Simulation summary

Task: estimate the r2SCAN+D3(BJ)-ATM result for Li2O (P4_2/mnm, No. 136) (-3.6% equibiaxial strain in (110), other strain components zero).
Answer: lowest ω_opt(Γ) (< 0 if imaginary) 87.87 cm^-1, mean electronic dielectric constant ε_∞ 2.812 and polarization-averaged long-wavelength refractive index 1.677
As measured, unstrained Li2O (Fm-3m) has an electronic permittivity of 2.68 (infrared reflectivity). As measured, unstrained Li2O (antifluorite (C1), Fm-3m) has a refractive index of 1.644 (at 589 nm).

Q: What does PBEsol give for Ga2AlNP2 (Imm2, No. 44)?
A: The lowest ω_opt(Γ) (< 0 if imaginary) is 88.56 cm^-1, the κ_l,avg (300 K) is 28.04 W/(m·K) and the lattice thermal conductivity (κ_xx + κ_yy + κ_zz)/3 at 300 K with one isotope per element is 28.68 W/(m·K).